Simulation summary

r2SCAN run on Ag3Cd(0001) slab (P6_3/mmc), 4.8 Å slab finished: computed bandgap energy = 0.00 eV
HSE06@PBE run on AlGa5N6 (P31m), (10-10) surface, 14.4 Å film finished: computed bandgap energy = 3.19 eV
WC run on rucklidgeite (Bi2PbTe4), two-dimensional (2D) nanosheet, 1 ML finished: computed bandgap energy = 0.98 eV [lab value: Bi2PbTe4 (R-3m): band gap 0.23 eV (an indirect gap, at 17 K, by angle-resolved photoemission, on a single crystal)]
rev-vdW-DF2 run on Br4Nb2S3Se (Cm) finished: computed bandgap energy = 1.09 eV
revTPSS run on InMgNi2 (I4/mmm) finished: computed bandgap energy = 0.00 eV
HSEsol run on AsIn4P3 (I2_12_12_1) finished: computed bandgap energy = 0.81 eV
HSE06 run on BaBiBrO2(100) slab (I4mm), 6.1 Å slab finished: computed bandgap energy = 2.49 eV
HSE06@PBE run on InAl2P3 (Cmc21) finished: computed bandgap energy = 2.52 eV
PBE run on Al2AsBi (P3m1), (11-20) surface, 8.6 Å film finished: computed bandgap energy = 1.03 eV
r2SCAN run on Ru2TiW(110) slab (P4/mmm), 10.4 Å slab finished: computed bandgap energy = 0.00 eV
LDA run on BiSb (R3m) finished: computed bandgap energy = 0.00 eV
PBEsol run on Al6Ga2NP7 (Cm) finished: computed bandgap energy = 0.52 eV
mBJ run on CsF3Pb (Amm2) finished: computed bandgap energy = 4.44 eV
LDA run on O2Ti(B) (C2/m) finished: computed bandgap energy = 2.59 eV [lab value: band gap 3.0 eV (TiO2 (B), n-type)]
HSE06@PBE run on Sn4Se5S3 (Cm) (remark: doubtful: the step to a band edge, which was taken from another method's bands, may not hold here) finished: computed bandgap energy = 1.28 eV
HSEsol run on MgMnRh4O8 (F-43m) finished: computed bandgap energy = 2.71 eV